DFT results

[r2SCAN meta-GGA] ordered AlP0.25As0.75 in Amm2, Sn substituting for As (Sn_As) (site 2 of 2), 1 in 12 (remark: doubtful: it includes the strain energy of another functional's geometry): substitution energy = 2.91 eV
[DFT (PBEsol)] HfSeTe, nanosheet: lattice constant a = 3.793 Å, height between the outermost atoms = 3.346 Å
[DFT (PBEsol)] BaZrO3 in I4/mcm: shear modulus (Hill average) = 78.31 GPa, Young's modulus (Hill average) = 201.4 GPa, elastic constant C11 = 264.4 GPa, elastic constant C12 = 93.29 GPa, elastic constant C13 = 94.59 GPa, elastic constant C33 = 324.0 GPa [observed: BaZrO3 (Pm-3m): shear modulus 103 GPa, Young's modulus 240.5 GPa (polycrystal, 96% dense, 298 K)]
[DFT (PBE)] thortveitite (Sc2Si2O7) in C2/m, (110) surface, 10.3 Å film: mean distance to the nearest neighbour = 1.719 Å, distance between the film's outermost nuclei = 9.313 Å, shortest distance between two atoms = 1.622 Å
[DFT (PBEsol)] ordered In0.5Al0.5N(010) slab in Pna21, 6.6 Å film: mean distance to the nearest neighbour = 1.898 Å, distance between the film's outermost nuclei = 5.291 Å, shortest distance between two atoms = 1.791 Å
[DFT (PBEsol)] IrO2 in P42/mnm, neutral Ir vacancy (V_Ir), 24-atom cell: density of states within about 0.4 eV of the Fermi level = 0.544 states/eV per atom
[r2SCAN+D3(BJ)-ATM] ordered Ga0.5Al0.5P in P-4m2, Si substituting for Ga (Si_Ga), 1 in 8 (remark: doubtful): substitution energy = 1.64 eV
[PW91] In in P63/mmc: density of states within about 0.2 eV of the Fermi level = 0.451 states/eV per atom, mean Fermi velocity = 10.46 10⁵ m/s